| Compound | Symmetry | Case | lab value | Method | Remark | Result |
|---|---|---|---|---|---|---|
| Fe2CrMn | Fm-3m | - | - | r²SCAN | doubtful | atomic volume 12 Å3/atom |
| Y4Pt3Ga | Pmm2 | ε_biax = +1% in the (001) plane | - | HSE06 | - | D(E) averaged from about 0.2 eV below to about 0.2 eV above EF 0.558 states/eV per atom; E_strained − E_unstrained 1.989 meV/atom; ⟨σ∥⟩ (tension positive) 1.261 GPa |
| CoPd2 | Immm | +0.75% biaxial strain in the (001) plane | - | r²SCAN | - | net magnetic moment μ 0.9 Bohr magnetons per atom |
| Bi3NbO7 | C2221 | +2.4% biaxial strain in the (010) plane, other dimensions held | - | TM | - | electron band mass 0.58 mₑ |
| TiPt2 | I41/amd | - | - | PBEsol | - | formation energy -0.9 eV per atom |
| NaLa2TlSe3S | P1 | - | - | r²SCAN | - | calculated E_gap 1.8 eV |
| wurtzite CdTe | P63mc | +1.6% biaxial strain in the (10-10) plane | unstrained CdTe (F-43m): volume = 34.01 Å³/atom (diffraction) | MACE-MPA-0+D3(BJ) (machine-learned potential) | - | atomic volume 36 Å3/atom |
| BaCuZn2 | Cmcm | - | - | r²SCAN | - | atomic volume 23 Å3/atom |
| In3GaSe3S | Cm | +2% biaxial strain in the (100) plane | - | r2SCAN+D3(BJ) | - | orientationally averaged effective hole mass (harmonic average) 0.210 mₑ; E_strained − E_unstrained 6.197 meV/atom; ⟨σ∥⟩ (tension positive) 1.795 GPa |
| Zn3Al2S5Se | R3 | ε_biax = +1% in the (0001) plane | - | r²SCAN | - | strong-absorption edge at α = 10 × 10⁴ cm⁻¹ 4.059 eV; R at 589 nm 17.33 %; real part of the complex refractive index at 589 nm 2.426; imaginary refractive index (589 nm) 0.000; real part of the complex refractive index at 193 nm 2.499; imaginary refractive index (193 nm) 1.690 |
| Na2PbHfSe4 | P2/m | - | - | SCAN+rVV10 | - | orientationally averaged effective hole mass (harmonic average) 0.388 mₑ |
| MnCu4Al5 | P4/mmm | -2.25% biaxial strain in (100), no Poisson relaxation | - | GAM | - | net magnetic moment μ 0.2 Bohr magnetons per atom |
| ThFe2Si2 | I4/mmm | - | - | PET-OMat-S (machine-learned potential) | - | formation energy -0.7 eV per atom |
| SrAgAl3Ga3 | P4mm | -1.5% biaxial strain in (100), no Poisson relaxation | - | vdW-DF2 | - | calculated E_gap 0.0 eV |
| Pt7Co | Fm-3m | fixed Ru7Co cell | - | PBEsol+DMFT | - | largest long-lived d-shell local moment in the paramagnetic state 1.552 μ_B; largest instantaneous d-shell magnetic moment 1.853 μ_B; quasiparticle mass enhancement 1/Z 2.203 |
| Cr3Mo3Sn2 | R-3 | - | - | HSE06 | - | formation energy 0.6 eV per atom |
| CO2 (carbon dioxide) | Pbcn | at a pressure of 1.5 GPa | - | HSE06+D3 | doubtful: two programs disagree under rVV10 | orientationally averaged effective hole mass (harmonic average) 2.710 mₑ |
| Ta2Si3 | C2/m | - | - | RPA@r2SCAN | - | formation energy -0.3 eV per atom |
| AuGaSe2 | P-4m2 | - | - | PBEsol | without LO-TO splitting | highest-frequency Γ mode without LO–TO splitting 242 cm^-1 |
| CBrAs | R3m | - | - | MS-B86bl | - | orientationally averaged effective hole mass (harmonic average) 1.510 mₑ |
| Sr2MgNbO6 | C2/m | - | - | MACE-MPA-0 (machine-learned potential) | - | Voigt–Reuss–Hill shear modulus 42.27 GPa; modulus of elasticity (Hill average) 113.5 GPa; Poisson's ratio (Voigt–Reuss–Hill average) 0.342; speed of sound (longitudinal, polycrystalline) 6.018 km/s; polycrystalline transverse sound velocity 2.948 km/s; Debye temperature from elastic wave velocities 416.4 K |
| CoPt3 | C2/m | two-up, one-down spin sequence | - | PBEsol | - | mean NN distance 2.665 Å |
| Li4Pb2S5O | Cm | - | - | SevenNet-0 (machine-learned potential) | - | formation energy -0.8 eV per atom |
| Na3TeF | Pm-3m | +1.5% biaxial strain in (001), no Poisson relaxation | - | PBEsol | - | orientationally averaged effective hole mass (harmonic average) 0.778 mₑ; E_strained − E_unstrained 1.680 meV/atom; ⟨σ∥⟩ (tension positive) 1.073 GPa |